With LDA, we obtain for the manganese iron telluride Mn2FeTe3 in R32 a density of states within about 0.4 eV of the Fermi level of 1.147 states/eV per atom, a spin polarisation near the Fermi level of -44.62 % and a largest spin moment on one atom of 3.418 μB. With PBE+D3(BJ), we obtain for WMo3S4Se4 in Cm (+3% uniaxial strain along [001]) a lattice constant a of 25.43 Å, a lattice constant b of 3.198 Å, a lattice constant c of 5.727 Å, a density of 6.685 g/cm³, a mean distance to the nearest neighbour of 2.448 Å and a shortest distance from W to its first shell of neighbours of 2.413 Å. With PBEsol, we obtain for Ag3ClBr2 in P-6m2 (remark: without LO-TO splitting) a highest zone-center phonon frequency of 165 cm⁻¹. With PBE, we obtain for In8P5As3 in Pm a formation energy of -0.22 eV per atom. With r²SCAN, we obtain for wurtzite zinc monosulfide an energy relative to the R3m structure of 2.00 meV/atom. Experiment gives SrAu5 (P6/mmm) a volume of 21.10 Å³/atom (diffraction). Calculations on the Sr-Au compound SrAu5 in P6/mmm with PBEsol yield a volume of 20.7 Å³ per atom. With LDA, we obtain for NaBiPI in R3m (remark: without LO-TO splitting) a highest zone-center phonon frequency of 268 cm⁻¹. Calculations on the niobium tungsten oxide NbWO4 in P-6m2 (biaxially strained by +1.5% in the (0001) plane) with PBE+D3(BJ) yield a strain normal to the (0001) plane of -0.654 %. Calculations on the Pt-Au-Sn compound PtAuSn8 in C222 (biaxially strained by -1.2% in the (010) plane) with PBE yield a volume of 25.4 Å³ per atom. Calculations on the calcium zirconium titanium oxide Ca2ZrTiO6 in P4mm with SevenNet-0 (machine-learned potential) (remark: without LO-TO splitting) yield a highest zone-center phonon frequency of 783 cm⁻¹. Experimentally, GeS2 (phase not stated) has a formation enthalpy of -125.4 kJ/mol, or -0.4332 eV/atom (298 K). Calculations on tetragonal GeS2 in I-42d with PBE+D3(BJ) yield a formation energy of -0.43 eV per atom. With PET-OMat-S (machine-learned potential), we obtain for the Mn-Cu-Zn-Al compound Mn3Cu3ZnAl5 in P4mm (-0.8% [100] uniaxial strain) an energy relative to the unstrained cell of 0.399 meV/atom and a uniaxial stress, positive in tension of -1.213 GPa. Calculations on HfSi5C6 in P3m1 with PBEsol yield a hole mass (harmonic mean over directions) of 0.456 m_e. Calculations on tritin tetranitride in P31c with PBE+D3(BJ) yield a mean electron effective mass of 0.12 electron masses. Calculations on Sn4ZnSe5 in I4/mmm (at 6 GPa) with PBEsol (remark: doubtful) yield a density of states within about 0.2 eV of the Fermi level of 0.144 states/eV per atom. With PBEsol, we obtain for an atomically thin sheet of AsSbSe3 a lowest optical phonon at the zone centre (negative if imaginary) of 56.84 cm⁻¹.